First-principles data

rVV10 predicts that C16H10HgN4S4 [C2, no. 5] has an average volume per atom of 12.3 Å^3/atom. When it is measured, the volume is 12.51 Å³/atom (105 K, diffraction).